Simulation summary

Within r2SCAN+rVV10, Ga3IrSe3 (Cm, monoclinic) is found to have a net spin moment of 0.00 μB/atom.
Mg4Mn2GeO8 (I4/mmm, tetragonal) was studied in r2SCAN, where its maximum magnetic moment on an individual atom equals 4.10 μ_B, its saturation magnetization equals 0.00 T and its lowest energy among non-FM spin configurations, referenced to FM equals -99 meV per magnetic atom.
AgInS2 (I-4m2, tetragonal) was studied in PBE, where its V/N equals 52.9 Å³/atom. In experiments on AgInS2 (R-3m), the volume is 19.76 Å³/atom (diffraction).
Within HSE06, Rb7Br9 (P2/m, monoclinic) is found to have a calculated Eg of 3.07 eV.
MgCoGa2 (Pnma, orthorhombic) was studied in PBE, where its V/N equals 15.6 Å³/atom.
SOCl2 (P-1, triclinic) was studied in r2SCAN+D4, where its V/N equals 25.0 Å³/atom.
Within r2SCAN+U, FrFeMo2O8 (P-3, trigonal) is found to have a maximum magnetic moment on an individual atom of 4.05 μ_B, a saturation magnetization of 0.00 T and a lowest energy among non-FM spin configurations, referenced to FM of -2 meV per magnetic atom.
Within r2SCAN+D4, (H3O)HPCl3 (P1, triclinic) is found to have a V/N of 17.6 Å³/atom.